Simulation summary

* Ag24SeS7F8 [R3]: evGW0 from r²SCAN evGW0 direct band gap 1.21 eV
* CdMn31N32 [I4/mmm]: r²SCAN mean atomic volume 9 Å³/atom
* tetragonal Li7Sr3 [P4/mbm], no spin: r²SCAN+rVV10 ΔEf 0.0 eV per atom
* orthorhombic CaTcO3 [Pnma]: r²SCAN mean atomic volume 12 Å³/atom [experiment: volume 11.56 Å³/atom (293 K, diffraction)]
* monoclinic KCrZrS4 [P2/m]: r²SCAN+rVV10 mean atomic volume 24 Å³/atom
* chalcopyrite copper aluminum disulfide: r²SCAN donor level depth EC − ED (hydrogenic model) 99.5 meV, donor Bohr radius 9.0 Å, static permittivity εs in the screened Coulomb potential of a point charge 7.9
* tetragonal Cs2NiO2 [I4/mmm], (101) surface plane: r²SCAN+U+rVV10 specific surface energy 0.4 J/m2
* Cu2In2Te3S [C2], neutral Cu vacancy: r²SCAN+rVV10 total magnetic moment change ΔM upon vacancy formation 0.00 Bohr magnetons
* beta-aluminum titanate: evGW0 from r²SCAN evGW0 direct band gap 6.55 eV
* FeCo3 [Pm-3m]: r²SCAN shear modulus 68 GPa, Young's modulus E 183 GPa
* monoclinic Ca8Y7Bi8AlSe32 [Cm]: HSEsol ΔEf -1.5 eV per atom
* alpha-lead dioxide, interstitial Al atom: r²SCAN single-atom aluminum binding energy in the host 7.16 eV, voltage on addition of one Al atom 2.39 V, volume occupied by a single inserted Al atom 27.5 Å^3, net cell magnetic moment change ΔM for one added Al atom 0.00 Bohr magnetons
* monoclinic GaHf6N3 [P21/m], (20-1) surface plane: LDA workfunction 4.3 eV
* tetragonal PtZnGa [P42/mmc], neutral missing Ga atom, Ga-rich: r²SCAN formation energy 2.0 eV
* BiAlS3 [Ama2]: r²SCAN+rVV10 mean atomic volume 26 Å³/atom
* cubic SrTiO3 [Pm-3m], interstitial F: the study of a defect in DD-RSH-CAM (with r²SCAN's lattice and size correction) DD-RSH-CAM donor ionization energy 1.54 eV, defect acceptor level above the VBM (DD-RSH-CAM) 2.72 eV, deepest defect level from the nearest band edge (DD-RSH-CAM) 1.54 eV
* hexagonal Sc3Pt2In3 [P-62m]: r²SCAN+rVV10 mean atomic volume 20 Å³/atom
* tetragonal Sc4GeSe3 [I4/mmm]: r²SCAN+rVV10 shear modulus 58 GPa, Young's modulus E 142 GPa
* Ca2Hf3O8 [C2/m], interstitial Al: r²SCAN, against HSE06's band edges EC − ED 0.98 eV, acceptor ionization energy 5.17 eV, deepest defect transition level, from the nearer of the VBM and CBM 1.28 eV
* orthorhombic HoNiGe [Pnma]: r²SCAN (remark: 4f levels left out) calculated band-gap energy 0.0 eV
* SiSe [Pnma], (100) surface: r²SCAN+rVV10 ionization potential (semilocal DFT) 4.62 eV, electron affinity (semilocal DFT) 4.20 eV
* hexagonal perovskite Ba5Ta4O15: r²SCAN+rVV10 calculated smallest valence-to-conduction band separation at the same k-point 3.60 eV
* TlBiP2S6 [P21], (102) surface: r²SCAN+rVV10 specific surface energy 0.3 J/m2
* Ba2FeZr3F20 [P1]: r²SCAN (remark: the magnetic order is undecided) magnetization M 0.2 μB per atom